Simulation summary

Calculations on SnGe2SiO8 in P2 with PBE yield a G_VRH of 111.6 GPa, a Hill-averaged Young's modulus of 286.0 GPa, a VRH Poisson's ratio of 0.281, a longitudinal sound velocity vl (polycrystalline) of 7.858 km s⁻¹, a polycrystalline transverse sound velocity of 4.337 km s⁻¹ and an elastic-constant Debye temperature TD of 672.5 K.
With PET-OMAD-S (machine-learned potential), we obtain for InGa₃Sb₄ in Amm2 a G_VRH of 24.79 GPa, a Hill-averaged Young's modulus of 63.29 GPa, a VRH Poisson's ratio of 0.277 and a HV (empirical estimate) of 3.743 GPa.
With GFN1-xTB (tight binding), we obtain for Si₂CGe in Pmn2₁ a G_VRH of 57.74 GPa and a Hill-averaged Young's modulus of 145.9 GPa.
With PET-MAD-S 1.6 (machine-learned potential), we obtain for Ti3Nb2CN4 in Cm a G_VRH of 142.9 GPa, a Hill-averaged Young's modulus of 363.3 GPa and a VRH Poisson's ratio of 0.271.
Calculations on GeBiTe₂ in P2/m with PET-MAD-S 1.6 (machine-learned potential) yield a G_VRH of 17.12 GPa, a Hill-averaged Young's modulus of 46.00 GPa, a VRH Poisson's ratio of 0.343, a longitudinal sound velocity vl (polycrystalline) of 3.145 km s⁻¹, a polycrystalline transverse sound velocity of 1.537 km s⁻¹ and an elastic-constant Debye temperature TD of 164.1 K.
Calculations on antiperovskite Sr₃PbO in Pm3̄m with PBE+D3(BJ) (remark: doubtful) yield a G_VRH of 36.08 GPa, a Hill-averaged Young's modulus of 85.39 GPa, an elastic constant C11 of 86.81 GPa, an elastic constant C12 of 23.98 GPa, an elastic constant C44 of 39.58 GPa and a VRH Poisson's ratio of 0.183.
Calculations on zinc blende indium(III) phosphide with PBEsol yield a G_VRH of 32.44 GPa, a Hill-averaged Young's modulus of 83.97 GPa, an elastic constant C11 of 95.99 GPa, an elastic constant C12 of 54.02 GPa, an elastic constant C44 of 43.44 GPa and a VRH Poisson's ratio of 0.294. In the lab, InP (F-43m) shows a shear modulus of 36.5 GPa (zincblende, isotropic polycrystal average), a Young's modulus of 92 GPa (zincblende, single crystal, 300 K, any direction within (111) plane, derived from measured elastic constants, ultrasound velocity), a C11 of 101.1 GPa (zincblende, 300 K), a C12 of 56.1 GPa (zincblende, 300 K), a C44 of 46 GPa and a Poisson's ratio of 0.36.
With PET-OMat-S (machine-learned potential), we obtain for Al₅In₃Ga₄As₁₂ in P1 a G_VRH of 34.23 GPa, a Hill-averaged Young's modulus of 86.11 GPa, a largest normal-mode wavenumber at the simulation cell's Brillouin-zone center of 351.6 1/cm and a mixing enthalpy with respect to Cm In₂GaAs₃ and Cm Al₂GaAs₃ of 5.215 meV atom⁻¹.
With PET-OMat-S+D3(BJ) (machine-learned potential), we obtain for Bi₂Sb₂S₃Te₃ in Cm a G_VRH of 17.65 GPa, a Hill-averaged Young's modulus of 44.72 GPa and a VRH Poisson's ratio of 0.267.
With PET-OMat-S (machine-learned potential), we obtain for YSc₄N₅ in C2/m a G_VRH of 139.1 GPa and a Hill-averaged Young's modulus of 332.5 GPa.
With PET-OMAD-S (machine-learned potential), we obtain for Ti4C3N in Pm-3m a G_VRH of 167.4 GPa, a Hill-averaged Young's modulus of 414.1 GPa, a largest normal-mode wavenumber at the simulation cell's Brillouin-zone center of 610.0 1/cm, a mixing enthalpy with respect to Fm3̄m TiN and Fm3̄m TiC of -40.33 meV atom⁻¹, a VRH Poisson's ratio of 0.237 and a longitudinal sound velocity vl (polycrystalline) of 9.701 km s⁻¹.
Calculations on zinc metastannate (ZnSnO₃) in R32 with rigid-ion Morse (force field) yield a G_VRH of 75.76 GPa, a Hill-averaged Young's modulus of 196.3 GPa, an elastic constant C11 of 269.1 GPa, an elastic constant C12 of 112.9 GPa, an elastic constant C13 of 97.94 GPa and an elastic constant C33 of 286.0 GPa.
Calculations on Cd₄Se₂STe in Pmm2 with PBE yield a G_VRH of 14.99 GPa, a Hill-averaged Young's modulus of 40.37 GPa, a largest normal-mode wavenumber at the simulation cell's Brillouin-zone center of 248.0 1/cm, a mixing enthalpy with respect to Pmm2 Cd₄S₃Te and Pmm2 Cd₄Se₃Te of 0.322 meV atom⁻¹, a VRH Poisson's ratio of 0.347 and a longitudinal sound velocity vl (polycrystalline) of 3.486 km s⁻¹.
Calculations on In2PSb in P-4m2 with PBE (remark: doubtful) yield a G_VRH of 21.43 GPa, a Hill-averaged Young's modulus of 55.60 GPa, an elastic constant C11 of 74.36 GPa, an elastic constant C12 of 27.94 GPa, an elastic constant C13 of 34.71 GPa and an elastic constant C33 of 68.58 GPa.
With SevenNet-l3i5 (machine-learned potential), we obtain for NaBiZr2O6 in C2/m a G_VRH of 28.56 GPa, a Hill-averaged Young's modulus of 69.42 GPa, a largest normal-mode wavenumber at the simulation cell's Brillouin-zone center of 724.9 1/cm, a VRH Poisson's ratio of 0.215, a longitudinal sound velocity vl (polycrystalline) of 3.988 km s⁻¹ and a polycrystalline transverse sound velocity of 2.402 km s⁻¹.
With PBE+D3(BJ), we obtain for SnPb₃I₈ in P3̄m1 a G_VRH of 7.03 GPa, a Hill-averaged Young's modulus of 18.03 GPa, an elastic constant C11 of 27.50 GPa, an elastic constant C12 of 8.54 GPa, an elastic constant C13 of 9.05 GPa and an elastic constant C33 of 18.43 GPa.
Calculations on TiNiAl₄ in Amm2 with MEAM (force field) yield a G_VRH of 48.53 GPa, a Hill-averaged Young's modulus of 129.1 GPa, a VRH Poisson's ratio of 0.330, a longitudinal sound velocity vl (polycrystalline) of 6.959 km s⁻¹, a polycrystalline transverse sound velocity of 3.503 km s⁻¹ and an elastic-constant Debye temperature TD of 474.1 K.
With PET-OMAD-S (machine-learned potential), we obtain for Ta₃Ti₂C₅ in C2/m a G_VRH of 164.7 GPa, a Hill-averaged Young's modulus of 411.1 GPa and a VRH Poisson's ratio of 0.248.
With PET-OMAD-S (machine-learned potential), we obtain for BaSr₃ in Fm3̄m a G_VRH of 6.31 GPa, a Hill-averaged Young's modulus of 15.74 GPa, a mixing energy relative to Sr and Ba in the Im3̄m structure of 0.795 meV atom⁻¹ and a VRH Poisson's ratio of 0.247.
With WC, we obtain for Al₂InF₉ in P3̄m1 a G_VRH of 51.01 GPa, a Hill-averaged Young's modulus of 131.3 GPa, a largest normal-mode wavenumber at the simulation cell's Brillouin-zone center of 722.8 1/cm, a VRH Poisson's ratio of 0.287, a longitudinal sound velocity vl (polycrystalline) of 7.089 km s⁻¹ and a polycrystalline transverse sound velocity of 3.877 km s⁻¹.
Calculations on Ga4TeSeS2 in Cm with MACE-MPA-0+D3(BJ) (machine-learned potential) yield a G_VRH of 19.79 GPa, a Hill-averaged Young's modulus of 49.37 GPa and a VRH Poisson's ratio of 0.247.
With SevenNet-0 (machine-learned potential), we obtain for Ru3Co2NiAl6 in P-3m1 a G_VRH of 52.32 GPa, a Hill-averaged Young's modulus of 144.2 GPa, an elastic constant C11 of 279.0 GPa, an elastic constant C12 of 160.8 GPa, an elastic constant C13 of 146.4 GPa and an elastic constant C33 of 307.9 GPa.
With PBEsol, we obtain for Cd₅HgSe₃Te₃ in Cm a G_VRH of 14.30 GPa, a Hill-averaged Young's modulus of 38.88 GPa, a VRH Poisson's ratio of 0.360, a longitudinal sound velocity vl (polycrystalline) of 3.256 km s⁻¹, a polycrystalline transverse sound velocity of 1.523 km s⁻¹ and an elastic-constant Debye temperature TD of 162.4 K.
Calculations on BiSbSe₃ in R3m with PBE+D3(BJ) yield a G_VRH of 25.33 GPa, a Hill-averaged Young's modulus of 62.77 GPa, an elastic constant C11 of 89.82 GPa, an elastic constant C12 of 24.35 GPa, an elastic constant C13 of 25.34 GPa and an elastic constant C33 of 47.36 GPa.
With PET-MAD-S 1.6+D3(BJ) (machine-learned potential), we obtain for Bi₃SbSe₃Te₃ in Cm a G_VRH of 16.63 GPa, a Hill-averaged Young's modulus of 42.38 GPa and a largest normal-mode wavenumber at the simulation cell's Brillouin-zone center of 180.0 1/cm.
With MACE-MPA-0 (machine-learned potential), we obtain for BaSrTiSnO₆ in Pmmm a G_VRH of 88.21 GPa, a Hill-averaged Young's modulus of 220.9 GPa and a largest normal-mode wavenumber at the simulation cell's Brillouin-zone center of 705.4 1/cm.
Calculations on Si₃Ge₅ in P4̄3m with r2SCAN yield a G_VRH of 60.81 GPa, a Hill-averaged Young's modulus of 146.2 GPa, an elastic constant C11 of 142.9 GPa, an elastic constant C12 of 51.04 GPa, an elastic constant C44 of 73.36 GPa and a VRH Poisson's ratio of 0.202.
With PBEsol, we obtain for Cd₂HgSe₂S in P3m1 (remark: doubtful: the k-mesh, or the interpolation on it, may be too coarse) a G_VRH of 14.26 GPa, a Hill-averaged Young's modulus of 39.34 GPa, an elastic constant C11 of 77.38 GPa, an elastic constant C12 of 46.44 GPa, a VRH Poisson's ratio of 0.380 and a longitudinal sound velocity vl (polycrystalline) of 3.424 km s⁻¹.
With PET-OMat-S (machine-learned potential), we obtain for Cs₄IBr₃ in Pm3̄m a G_VRH of 4.72 GPa, a Hill-averaged Young's modulus of 12.13 GPa, a mixing enthalpy with respect to Fm3̄m CsI and Fm3̄m CsBr of 10.93 meV atom⁻¹, a VRH Poisson's ratio of 0.284, a longitudinal sound velocity vl (polycrystalline) of 2.120 km s⁻¹ and a polycrystalline transverse sound velocity of 1.164 km s⁻¹.
Calculations on L12 Pd₃Pt in Pm3̄m with PET-OMAD-S (machine-learned potential) yield a G_VRH of 50.90 GPa, a Hill-averaged Young's modulus of 141.8 GPa, a mixing energy relative to Pt and Pd in the Fm3̄m structure of -30.04 meV atom⁻¹, a VRH Poisson's ratio of 0.393, a longitudinal sound velocity vl (polycrystalline) of 4.441 km s⁻¹ and a polycrystalline transverse sound velocity of 1.866 km s⁻¹.
Calculations on InGaAlSb₃ in Pm with PET-OMat-S+D3(BJ) (machine-learned potential) yield a G_VRH of 23.87 GPa, a Hill-averaged Young's modulus of 61.35 GPa, a largest normal-mode wavenumber at the simulation cell's Brillouin-zone center of 310.6 1/cm, a VRH Poisson's ratio of 0.285, a HV (empirical estimate) of 3.605 GPa and a longitudinal sound velocity vl (polycrystalline) of 3.919 km s⁻¹.
With PBE+D3(BJ), we obtain for BiSbSeTe₂ in R3m a G_VRH of 24.64 GPa, a Hill-averaged Young's modulus of 61.09 GPa, an elastic constant C11 of 83.00 GPa, an elastic constant C12 of 20.08 GPa and an elastic constant C13 of 26.51 GPa.